{"compound": "GaSb", "method": "PET-OMat-S (machine-learned potential)", "volume [Å³ per atom]": 30.0}
{"compound": "CuAlSe2", "space_group": "P3m1", "lab value": "CuAlSe2 (I-42d): volume 21.54 Å³/atom (diffraction)", "method": "HSE06", "volume [Å³ per atom]": 22.2}